PbHgSeTe [P63mc], +0.8% biaxial strain in the (0001) plane by HSE06 -> theoretical band gap 0.85 eV
Li₃Cr₃FeO₈ [P-1, triclinic] by PBE+U -> volume per atom 9.8 A^3/atom
BiVN₂F₂ [Cmmm, orthorhombic] by HSE06 -> maximum local spin moment 1.408 μ_B
Hf₂SnO₆ [P-3m1, trigonal] by optB88-vdW -> average electron effective mass 0.63 m₀
In2GaAlN4 [P3m1] by PBE -> unit-cell parameter a 3.367 Å, c 11.06 Å, density ρ 5.845 g/cm³, average nearest-neighbor distance 1.992 Å, shortest In–neighbor distance in the first coordination shell 2.120 Å, first-shell In bond distance (max.) 2.206 Å
TiO₂ [Fd-3m, cubic], +1.5% biaxial strain in the (001) plane by LDA -> lowest zone-centre optic mode frequency (negative when imaginary) 44.61 cm-1, ε∞ (isotropic average) 3.255, zero-frequency electronic refractive index (directional average) 1.804, birefringence Δn (ne − no) -0.036 [lab value: unstrained TiO2 (anatase, I41/amd): refractive index = 2.55 (powder); unstrained TiO2 (rutile, P42/mnm): electronic permittivity = 7 (single crystal, direction not clearly stated), size of the birefringence = 0.287 (at 589 nm)]
Fe4Co3Pd [P4/mmm] by PBE -> density ρ 8.661 g/cm³, average nearest-neighbor distance 2.485 Å, unit-cell parameter a 3.947 Å, c 6.235 Å, average distance from the Pd site to its 8 nearest neighbors 2.577 Å
N-phase NaNbO₃, +1.5% uniaxial strain along [0001] by PBE -> volume per atom 12.4 A^3/atom [lab value: unstrained NaNbO3 (R3c): volume = 11.93 Å³/atom (84 K, diffraction)]
CsNiCl3 [P63/mmc], +1.2% uniaxial strain along [0001] by vdW-DF-cx -> magnetic moment per atom 0.40 μ_B/atom
MgPbO2 [P4mm], on the lattice of MgSnO2 by HSE06@PBE -> theoretical band gap 2.91 eV
NiCl₂ [R-3m, rhombohedral], on the lattice of NiBr2 by rev-vdW-DF2 -> average nearest-neighbor distance 2.448 Å, average distance from the Cl site to its 3 nearest neighbors 2.448 Å
RbPb₂I₅ [I4/mcm, tetragonal], at 6 GPa by PBEsol -> theoretical Eg (direct) 1.546 eV
K₂TaNbO₆ [C2, monoclinic] by HSE06@PBE -> theoretical band gap 5.83 eV [lab value: KTa0.5Nb0.5O3 (alloy): band gap = 3.6 eV]
NiCuZn2 [Pmmm], +2.4% biaxial strain in the (010) plane by PET-OMat-S (machine-learned potential) -> total energy per atom referenced to zero strain 2.859 meV atom⁻¹, average in-plane stress (σxx + σyy)/2 (tensile > 0) 1.304 GPa
Al₄TeSeS₂ [P3m1, trigonal], P3m1 order with 0% unlike pairs by PBE+D3(BJ) -> volume per atom 24.3 A^3/atom
HgZn₃Se₂Te₂ [P3m1, trigonal], +3% biaxial strain in the (0001) plane, other dimensions held by PET-OMAD-S (machine-learned potential) -> total energy per atom referenced to zero strain 15.09 meV atom⁻¹, average in-plane stress (σxx + σyy)/2 (tensile > 0) 2.841 GPa
YNbSe₄ [P-4m2, tetragonal] by LDA (remark: doubtful) -> near-Fermi-level density of states (DOS, window half-width ≈ 0.2 eV) 0.247 states/eV per atom
La3YO6 [P3m1], -2% uniaxial strain along [1-100] by revPBE -> theoretical Eg (direct) 3.978 eV
Rb₃NbO₈ [I-42m, tetragonal], -1.5% biaxial strain in the (100) plane, other dimensions held by r²SCAN -> theoretical band gap 3.37 eV
TiMoAl₄ [Amm2, orthorhombic], +2% biaxial strain in the (010) plane by PBEsol -> volume per atom 15.5 A^3/atom
HfZrNb₂O₈ [Amm2, orthorhombic], +2% biaxial strain in the (001) plane by r²SCAN -> first-shell Hf bond distance (max.) 2.409 Å, εzz (z normal to the (001) plane) -0.898 %
MgZnO₂ [P3m1, trigonal], +2% biaxial strain in the (10-10) plane by PBE+D3 -> total energy per atom referenced to zero strain 4.812 meV atom⁻¹, average in-plane stress (σxx + σyy)/2 (tensile > 0) 3.006 GPa
Li₂ZrN₂ [P-3m1, trigonal], +1.5% uniaxial strain along [11-20] by GW (G₀W₀@PBE) -> theoretical Eg (direct) 3.332 eV
PbSiGe2 [P-4m2] by PET-MAD-S 1.6 (machine-learned potential) -> volume per atom 26.3 A^3/atom
CoPt₂Ni [Pmmm, orthorhombic], -4.5% biaxial strain in the (001) plane by PBEsol -> first-shell Ni bond distance (max.) 2.793 Å, εzz (z normal to the (001) plane) 4.638 %
GaSbBr₆, two-dimensional crystal, +3% biaxial strain in its plane by AM05 -> ionization energy 6.60 eV
HfZr3C4 [P-43m] by PET-OMAD-S (machine-learned potential) -> heat of formation -0.22 eV per atom
Hf₂ZrTiO₈ [P2/m, monoclinic] by r²SCAN -> theoretical Eg (direct) 2.782 eV
Hg2O [Pn-3m] by LDA -> density ρ 10.59 g/cm³, average nearest-neighbor distance 2.198 Å, unit-cell parameter a 5.077 Å, average distance from the Hg site to its 2 nearest neighbors 2.198 Å
MgPbF₆ [P4/mmm, tetragonal] by PBEsol -> near-Fermi-level density of states (DOS, window half-width ≈ 0.2 eV) 0.330 states/eV per atom
Al₂Se₃ [P6₁, hexagonal] by r²SCAN -> theoretical Eg (direct) 3.009 eV [lab value: Al2Se3 (wurtzite, P63mc): band gap = 3.1 eV (298 K)]
TaSiC₂ [P3m1, trigonal] by PET-OMat-S (machine-learned potential) (remark: without LO-TO splitting) -> ω_max(Γ) 777 cm-1